Calculated properties

compound  space group  case  method  remark  result  experiment
Ag1 In1 Te3 Zn1  C222_1  temperature: 300  r²SCAN+rVV10  -  r2SCAN Boltzmann-transport lattice thermal conductivity κl along the best-conducting direction at 300 K 2.33 W m-1 K-1; lattice contribution to the thermal conductivity at 300 K (directional average, single isotope per element, r2SCAN + BTE) 2.09 W m-1 K-1; r2SCAN BTE 4ph share of heat-carrying phonon scattering at T = 300 K 25.7 %; MFP below which phonons contribute 50% of κ_lat at 300 K (r²SCAN, BTE) 73.1 nm; r2SCAN-BTE κl ∥ a at 300 K 1.59 W m-1 K-1; κph(300 K) parallel to b from the Peierls–Boltzmann equation at the r²SCAN level 2.30 W m-1 K-1  -
Hf2 Zn3  Cmcm  -  r2SCAN meta-GGA  -  volume 17.2 Å³ per atom  -
O14 P4 V3  P2_1/c  -  r²SCAN+U  the magnetic order is undecided  magnetic moment 0.00 μB per atom  -
Ba1 Hg1 S4 Sn1  Ama2  -  HSE06 hybrid DFT  -  theoretical minimum vertical gap between the valence and conduction bands 2.93 eV; theoretical band gap including spin-orbit coupling 2.92 eV; crystallographic density Dx 4.83 g/cc; E_hull (compound itself excluded from the hull) -29 meV atom⁻¹  band gap 2.77 eV (powder); Ba1 Hg1 S4 Sn1 (phase not stated): density 4.96 g/cm³ (orthorhombic, experimental density)
Ir2 Mg1  P6_3/mmc  -  DFT (PBEsol)  -  formation energy per atom -0.23 eV per atom  -
La3ScIn4  P4/mmm  -  Meep, on r²SCAN  -  contrast of the reticle's dense line/space pattern 92.2 %; mask-induced best-focus difference between two pitches 14.8 nm  -
scheelite-type yttrium orthovanadate  -  -  r2SCAN meta-GGA  -  r2SCAN Boltzmann-transport lattice thermal conductivity κl along the best-conducting direction at 300 K 8.00 W m-1 K-1  -
Ge1 Se2 Y3  Immm  -  r2SCAN meta-GGA  -  bulk modulus 76 GPa  -
Ga4 Ge1 Sb2 Se1  I-4  temperature: 600, bands: hse06, carriers: electrons, doping: 19  phonons at Γ and the response to a field (r²SCAN)  -  static relative permittivity supplied to AMSET 16.9; effective POP energy 25 meV  -
orthorhombic perovskite lanthanum chromite  -  -  Boltzmann equation in r²SCAN+U  without scattering by spins  ratio of maximum to minimum directional lattice thermal conductivity at 600 K from the Boltzmann transport equation with r2SCAN+U 1.26; κ_lat along the lowest-conductivity axis (T = 600 K, BTE, r²SCAN+U) 2.73 W m-1 K-1; mean phonon thermal conductivity κph at 600 K calculated using r2SCAN with a Hubbard U correction 3.18 W m-1 K-1  -
C2 Hf4 In1  Cmcm  -  r2SCAN meta-GGA  -  magnetic moment 0.00 μB per atom  -
Li3Zn2Sn4  P63/mmc  -  r²SCAN+rVV10  -  volume 21.3 Å³ per atom  volume 21.82 Å³/atom (293 K, diffraction)
Ag1 Se2  Pnnm  -  r2SCAN meta-GGA  -  bulk modulus 57 GPa  -
Al1 Bi1 Cd1 Te1  R3m  -  r²SCAN+rVV10  with spin-orbit coupling  E_hull (compound itself excluded from the hull) 31 meV atom⁻¹  -
Ba1 K1 O6 Ta2  Fm-3m  -  r2SCAN meta-GGA  -  formation energy per atom -3.07 eV per atom  -
beta-NaFeO2-type magnesium tin nitride  -  -  HSE06 hybrid DFT  -  magnetic moment 0.00 μB per atom  -
Ga4 Hg1 P4 Se1  R3m  -  Boltzmann equation in the hybrid HSE06  -  off-diagonal fraction κOD/κL at 300 K from phonon Boltzmann transport at the HSE06 level 1.67 %; κph anisotropy ratio (max/min, 300 K, HSE06-BTE) 4.74; lowest principal lattice thermal conductivity (LTC) at 300 K from an HSE06 phonon BTE calculation 1.67 W m-1 K-1; phonon ⟨Γ/ω⟩ at 300 K (HSE06, BTE) 2.10 %; average lattice thermal conductivity at 300 K (HSE06) 5.85 W m-1 K-1  -
N4 Sr1 Zr3(01-18) slab  R-3m  -  r2SCAN meta-GGA  -  surface energy σ 1.19 J m-2  -
Mo1 N4 Sr3  C2/c  -  Boltzmann equation in r²SCAN  -  wave-like tunneling fraction of the lattice thermal conductivity at 300 K from the Boltzmann transport equation with r2SCAN 22.00 %; lattice thermal conductivity anisotropy ratio κ_max/κ_min at 300 K (BTE, r2SCAN) 1.29; worst-direction phonon thermal conductivity kph at 300 K (Boltzmann transport, r2SCAN) 1.62 W m-1 K-1; average phonon linewidth-to-frequency ratio at 300 K from the Boltzmann transport equation with r2SCAN 2.80 %; directionally averaged lattice contribution to the thermal conductivity at 300 K (DFT, r2SCAN) 1.78 W m-1 K-1  -
Cs1 Tb1 Te4  P4/nbm  -  HSE06 hybrid DFT  -  crystallographic density Dx 5.91 g/cc; E_hull (compound itself excluded from the hull) -32 meV atom⁻¹  -
C1 N4 Ti5  R-3m  -  r2SCAN meta-GGA  -  ⟨ε2^inter⟩ (λ = 800–2500 nm) 11.6; volume-normalized absorption cross-section of a small spherical particle in water, averaged over λ = 700–1350 nm 4.0 μm² per μm³; volume-normalized absorption cross-section of a small spherical particle in water, averaged over λ = 400–700 nm 31.5 μm² per μm³  -
N2 O3 Zr3  Cmcm  -  r²SCAN+rVV10  -  magnetic moment 0.00 μB per atom  -
sulvanite Cu3NbTe4  P-43m  -  DD-r²SCANH with spin-orbit coupling  -  bandgap difference (lowest direct − fundamental, DD-r2SCANH) 0.55 eV  -
Al2 O5 Sr2  Pbca  gap: HSE06, wavelength: 589, thickness: 500  r²SCAN with independent particles and HSE06's gap, where absorption reaches 1 per μm  0.39 eV above the gap  photon energy at which the absorption coefficient reaches 1 μm⁻¹ 6.31 eV  -
BiCoTeO6  P-31c  -  r2SCAN meta-GGA  -  volume 12.4 Å³ per atom  -
AlGe3C3N  Pm  -  r2SCAN meta-GGA  -  volume 11.7 Å³ per atom  -
Bi1 Rh1 S1  P2_13  -  HSE06+D3  -  volume 18.5 Å³ per atom  -
osmium diboride  P6_3/mmc  -  rev-vdW-DF2  -  magnetic moment 0.00 μB per atom  -
bismuth arsenide  R3m  -  HSE06 hybrid DFT  -  theoretical band gap 0.00 eV  -
Pa2Co6B  Fm-3m  -  r²SCAN, from the optical spectrum  -  plasma frequency of the conduction electrons 2.99 eV  -
zincite (zinc oxide)  -  -  HSEsol  without LO-TO splitting  highest phonon wavenumber at q = 0 (without LO–TO splitting) 566 cm-1  highest zone-centre phonon 552 cm⁻¹ (the silent B1 mode, at 10 K, by inelastic neutron scattering, on a single crystal)
Mg6 O8 Si1  Fm-3m  -  r²SCANh  -  theoretical band gap 6.82 eV  -